formula & symmetry & case & theory & average volume per atom [Å^3/atom] & observed \\
\hline
γ′-TaCo$_{3}$ & - & - & DFT (PBEsol) & 11.6 & volume = 12.36 Å³/atom (diffraction) \\
body-centered tetragonal In & - & pressurized to 1 GPa & WC & 25.7 & In (I4/mmm) at ambient pressure: volume = 26.14 Å³/atom (diffraction) \\
O3-NaCoO2 & R-3m & at 2.5 GPa & DFT (PBEsol) & 9.1 & - \\
β-LiAl & - & - & RPBE & 16.4 & - \\
purple plague (AuAl$_{2}$) & - & (001) in-plane biaxial strain of +2% & DFT-LDA & 17.9 & unstrained AuAl2 (Fm-3m): volume = 18.00 Å³/atom (diffraction) \\
AuCu3-type YIn3 & Pm-3m & - & DFT (r2SCAN) & 24.6 & volume = 24.33 Å³/atom (diffraction) \\
Na$_{2}$HgO$_{2}$ & I4/mmm & - & DFT-LDA & 14.4 & volume = 15.49 Å³/atom (diffraction) \\
Rb$_{4}$IBr$_{3}$ & Pm-3m & - & DFT (PBEsol) & 42.4 & - \\
ZnO & F-43m & - & optB88-vdW & 12.2 & ZnO (P63mc): volume = 11.90 Å³/atom (293 K, diffraction) \\
WGeSi & I4mm & - & SevenNet-l3i5 (machine-learned potential) & 14.5 & - \\
Hg2SeTe & P-4m2 & - & PBEsol+D3(BJ) & 29.8 & - \\
V$_{2}$C & P-3m1 & - & PET-OMAD-S (machine-learned potential) & 10.6 & V2C (Pbcn): volume = 10.99 Å³/atom (diffraction) \\
gamma-TiAl & P4/mmm & +2% uniaxial strain along [110] & DFT-LDA & 15.5 & - \\
antifluorite Li$_{2}$Se & Fm-3m & (001) in-plane biaxial strain of +1.5% & DFT-LDA & 17.3 & unstrained Li2Se (Fm-3m): volume = 18.05 Å³/atom (diffraction) \\
rock-salt CaSe & Fm-3m & pressurized to 3 GPa & DFT (PBEsol) & 23.9 & - \\
MgGeN$_{2}$ & R3m & (0001) in-plane biaxial strain of +1.5% & optB88-vdW & 12.8 & - \\
MoGeSi & I4mm & - & DFT (PBEsol) & 14.0 & - \\
ilmenite-type CdSnO$_{3}$ & - & - & PET-OMAD-S (machine-learned potential) & 13.0 & - \\
FeB-type TiB & - & - & PET-OMAD-S (machine-learned potential) & 10.4 & volume = 10.67 Å³/atom (diffraction) \\
cubic ReO3 & Pm-3m & -3% biaxial strain in the (111) plane & DFT (r2SCAN) & 12.8 & unstrained ReO3 (Pm-3m): volume = 13.02 Å³/atom (diffraction) \\
NiAs-type IrSn & - & (0001) in-plane biaxial strain of +1.6% & DFT (r2SCAN) & 19.8 & unstrained IrSn (P63/mmc): volume = 19.05 Å³/atom (diffraction) \\
Ta$_{2}$RuAl$_{5}$ & P4/mmm & - & DFT (r2SCAN) & 15.5 & - \\
hexagonal ZnSe & - & - & DFT (PBEsol) & 22.3 & volume = 22.39 Å³/atom (diffraction) \\
rock-salt BaS & Fm-3m & -2.4% biaxial strain in the (110) plane & revTPSS & 32.0 & unstrained BaS (Fm-3m): volume = 32.58 Å³/atom (diffraction) \\